Q: What does rev-vdW-DF2 give for InGeS3 in No. 12 (at a pressure of 1.5 GPa) (remark: doubtful)?
A: The hole effective mass (harmonic mean over directions) is 0.653 m_0.

Q: What does DFT (r2SCAN) give for ordered W0.6Mo0.4N in No. 8 (-1% equibiaxial strain in (001))?
A: The lattice parameter a is 12.38 Å, the unit-cell parameter b is 2.836 Å, the c is 5.797 Å, the mass density is 13.37 g/cm³, the mean nearest-neighbour (NN) spacing is 2.157 Å and the minimum distance from N to its nearest neighbors is 2.131 Å.

Task: estimate the DFT (LDA) result for ordered Mg0.5Hg0.5Se in No. 160 (remark: doubtful: the gap is so narrow that the bands may be crossed or inverted).
Answer: computed lowest direct bandgap 0.092 eV

Task: estimate the DFT-PBEsol result for MnRh2In in No. 123 (+1% equibiaxial strain in (001)).
Answer: V/N 14.9 Å³/atom

Q: What does PET-OMat-S (machine-learned potential) give for chalcopyrite zinc silicon diphosphide in No. 122 (-2.4% equibiaxial strain in (110))?
A: The V/N is 18.7 Å³/atom.

Task: estimate the DFT (r2SCAN) result for YWO4 in I41/a (at 6 GPa).
Answer: lattice parameter a 5.167 Å, c 10.74 Å, mass density 7.801 g/cm³, mean nearest-neighbour (NN) spacing 1.929 Å, minimum distance from W to its nearest neighbors 1.860 Å and largest W–ligand distance in the first coordination shell 1.860 Å

Q: What does DFT-PBEsol give for Mg3Pb4S7 in No. 166 (+0.75% [1-100]/[0001] shear strain)?
A: The density of states N(E) averaged over approximately EF ± 0.4 eV is 0.045 states/eV per atom, the energy relative to the unstrained structure is 0.191 meV/atom and the stress in shear is 0.366 GPa.

Task: estimate the HSEsol result for Ti4NiAg in No. 123 ((110) biaxial strain, ε∥ = +2%, ε⊥ = 0).
Answer: density of states N(E) averaged over approximately EF ± 0.2 eV 0.512 states/eV per atom, energy relative to the unstrained structure 11.49 meV/atom and mean in-plane stress σ∥ (positive = tensile) 5.673 GPa

Task: estimate the HSE03 result for Tl2TeCl4Br2 in I4/mmm.
Answer: computed lowest direct bandgap 3.062 eV

Q: What does SOGGA give for MgFeCl6 in No. 148 (AFM, alternating (0001) planes)?
A: The net magnetization is 0.00 μB/atom.

Q: What does MACE-MPA-0 (machine-learned potential) give for CoPtFe5 in No. 160?
A: The bulk elastic modulus is 155 GPa.

Q: What does PBEsol+DMFT give for MnNi5Al4 in No. 123?
A: The maximum dynamically screened moment of a d shell in the paramagnetic state is 3.535 Bohr magnetons and the instantaneous d-shell moment (maximum over sites) is 3.689 Bohr magnetons.

Q: What does DFT (r2SCAN) give for ordered In0.5Al0.5Se in No. 123 (constrained to the InSbSe2 lattice)?
A: The computed electronic band gap is 0.00 eV.

Task: estimate the HISS result for UBiTe in No. 129 ((001) biaxial strain, ε∥ = +3%, ε⊥ = 0).
Answer: computed electronic band gap 0.00 eV

Q: What does PET-MAD-S 1.6 (machine-learned potential) give for Ba3Sn5 in No. 63 (+3% equibiaxial strain in (001))?
A: The V/N is 37.1 Å³/atom.
Experiment gives unstrained Ba3Sn5 (Cmcm) a volume of 34.51 Å³/atom (diffraction).

Q: What does r2SCAN+D3(BJ) give for C4H11NO2Te in Pmn21 (at 6 GPa)?
A: The computed lowest direct bandgap is 2.823 eV.

Task: estimate the MACE-MPA-0 (machine-learned potential) result for A15 Ti3Ir in Pm-3n (+1.5% uniaxial strain along [110]).
Answer: V/N 15.4 Å³/atom
Experiment gives unstrained Ti3Ir (Pm-3n) a volume of 15.64 Å³/atom (diffraction).

Task: estimate the DFT (LDA) result for a two-dimensional structure of GaB3N2P2 (remark: doubtful).
Answer: ionization energy 5.41 eV

Q: What does MACE-MPA-0 (machine-learned potential) give for tetragonal rutile vanadium(IV) oxide (+1.5% [110] uniaxial strain)?
A: The energy relative to the unstrained structure is 1.934 meV/atom and the longitudinal stress in uniaxial tension (+) or compression (−) is 3.819 GPa.

Q: What does DFT-PBEsol give for Fe2CoCuB4 in No. 44 (-0.8% [100] uniaxial strain)?
A: The net magnetization is 0.18 μB/atom.

Task: estimate the DFT (r2SCAN) result for Ba3HfZr2Sb6 in C2/m.
Answer: V/N 32.6 Å³/atom

Task: estimate the rev-vdW-DF2 result for PtTaCl6 in No. 12.
Answer: density of states N(E) averaged over approximately EF ± 0.2 eV 0.406 states/eV per atom

Task: estimate the DFT (LDA) result for Au2GeSe3 in Cmc21 (-0.75% biaxial strain in the (100) plane).
Answer: electron band mass 0.41 m_0

Q: What does MACE-MPA-0 (machine-learned potential) give for SrMnF6 in P312?
A: The C44 is 23.69 GPa, the Poisson's ratio (Voigt–Reuss–Hill average) is 0.343, the longitudinal wave speed cL in a polycrystal is 3.935 km/s, the polycrystalline transverse sound velocity is 1.924 km/s and the Debye temperature from elastic constants is 254.9 K.

Q: What does DFT-PBEsol give for CdHg3Te4 in Pmn21?
A: The V/N is 34.5 Å³/atom.

Q: What does hybrid DFT (HSE06) give for CdPtPd2 in No. 123?
A: The V/N is 15.9 Å³/atom.

Q: What does DFT (LDA) give for ruthenium monophosphide in No. 62 (at a pressure of 12 GPa)?
A: The density of states N(E) averaged over approximately EF ± 0.2 eV is 0.517 states/eV per atom.

Task: estimate the SOGGA result for Fe3Al4 in No. 139.
Answer: ΔEf -0.29 eV/atom

Q: What does DFT-PBEsol give for TiNbRh6Tl4 in Cmmm?
A: The lowest optical-branch frequency at the BZ center (negative for an imaginary mode) is 46.14 cm-1.

Q: What does rMS-RPBEl give for Au2SnBi in No. 166?
A: The density of states N(E) averaged over approximately EF ± 0.2 eV is 0.420 states/eV per atom and the Fermi-surface average of vF is 10.63 10⁵ m/s.

Q: What does DFT-PBEsol give for TiRhCu2 in I4/mmm (-3% uniaxial strain along [100])?
A: The computed electronic band gap is 0.00 eV.

Task: estimate the DFT (r2SCAN) result for Fe3Ru4Si in I4/mmm.
Answer: mass density 9.730 g/cm³, mean nearest-neighbour (NN) spacing 2.537 Å, lattice parameter a 4.166 Å, c 11.80 Å and mean bond length between the Ru site and its 12 nearest neighbours 2.677 Å